First-principles data

DFT-PBE run on trigonal Al2 Mo1 N2 Ti3 in No. 156 finished: density of states N(E) averaged over approximately EF ± 0.2 eV = 0.434 states/eV per atom
DFT-PBEsol run on trigonal C2 Hf1 Si1 in No. 156, ε_[1-100] = +1%, uniaxial finished: softest optical mode frequency at q = 0 (negative if unstable) = 161.5 cm^-1, direction-averaged lattice contribution to the thermal conductivity at 300 K = 41.45 W/(m·K), lattice thermal conductivity perpendicular to the c axis at 300 K = 47.87 W/(m·K), average lattice thermal conductivity of the isotopically pure crystal at 300 K = 42.46 W/(m·K)
rSCAN run on TiMoN2 in P-6m2 finished: formation energy = -1.22 eV atom⁻¹
PET-OMat-S (machine-learned potential) run on tetragonal ordered Ga0.5Al0.5N in No. 123, ε_[001] = -1%, uniaxial finished: strain-induced change in total energy = 0.683 meV per atom, tension-positive uniaxial stress = -2.503 GPa
DFT (LDA) run on cubic SrF2, -2.4% (001) biaxial strain finished: softest optical mode frequency at q = 0 (negative if unstable) = 259.9 cm^-1
DFT-PBEsol run on alpha-CsCl in No. 221 finished: unit-cell parameter a = 4.071 angstrom, ρ_calc = 4.143 g/cm3, mean NN distance = 3.526 angstrom [measured: a = 4.11 Å (CsCl type, form stable below 445 C), density = 3.988 g/cm³ (CsCl type)]
DFT-PBEsol run on cassiterite (SnO2), starting from orthorhombic Pnnm finished: volume per atom = 12.2 Å^3/atom [measured: volume = 11.92 Å³/atom (diffraction)]
HSE06@PBE run on PbCl2 in Fm-3m, on the lattice of BaCl2 finished: calculated band-gap energy = 4.41 eV [measured: PbCl2 (Pnma): band gap = 4.86 eV (probably a direct gap, at an unstated temperature, from optical spectra, on microcrystals embedded in NaCl)]